orthorhombic palladium disulfide by r2SCAN+rVV10 -> volume 19.1 Å³/atom; vs expt.: volume = 18.99 Å³/atom (diffraction)
Ba1 Ir1 O5 Sr2 (space group Immm, no. 71) by DFT-r2SCAN (remark: the magnetic order is undecided) -> net moment 0.00 μB/atom
Li2PtH6 (space group Fm-3m) by Boltzmann equation in r2SCAN -> mean width of the phonons, as a share of their frequency, in r2SCAN at 300 K 54.6 %
Ge1 Sb2 Ti5 (space group I4/mcm, no. 140) by DFT-r2SCAN -> net moment 0.00 μB/atom
orthorhombic magnesium silicon nitride by MPB, on r2SCAN with the gap of HSE06 -> least pitch of two waveguides at 633 nm 1156 nm
Ba2 C1 F2 N2 (space group Cmce, no. 64), temperature: 300 by derived from AMSET without the carriers' screening of phonons (r2SCAN's bands fitted to HSE06's, with spin-orbit coupling), and from the phonons' Boltzmann equation (r2SCAN) -> peak figure of merit with holes at 900 K for the lattice scaled from 300 K 0.0924
As1 Cu1 (space group P63/mmc, no. 194) by DFT-r2SCAN -> shear modulus 28 GPa, Young's modulus 79 GPa
B33 ZrPt by DFT-r2SCAN -> spin polarisation of the current, negative for the minority spin 0.00 %, lowest plasma frequency of any direction 3.35 eV, highest plasma frequency of any direction 4.66 eV, resistivity times mean free path 18.2 10⁻¹⁶ Ω m², resistivity times mean free path, along the best axis 13.0 10⁻¹⁶ Ω m², resistivity times mean free path, along the worst axis 23.3 10⁻¹⁶ Ω m²
Ca1 O6 Pr1 Sb1 Sr1 (space group P-1, no. 2) by r2SCAN with the gap of HSE06, with independent particles -> film's extinction coefficient k at 193 nm 0.30, film's refractive index n at 193 nm 2.54
KCu4MgV3O13 (space group P21/m) by r2SCAN+U -> energy of formation -1.90 eV/atom
Ba1 N2 Zr1 (space group P4/nmm, no. 129) by r2SCAN+rVV10 -> largest acousto-optic figure of merit for longitudinal sound 18.06 10⁻¹⁵ s³/kg, largest Brillouin figure n⁷p²/ρv 207 10⁻⁹ m² s/kg, change of the mean refractive index with pressure 5.18 10⁻³ per GPa, largest stress-optic coefficient 22.13 per TPa
Ga8BiAs7 (space group F-43m) by DFT-HSE06 -> calculated band gap 0.57 eV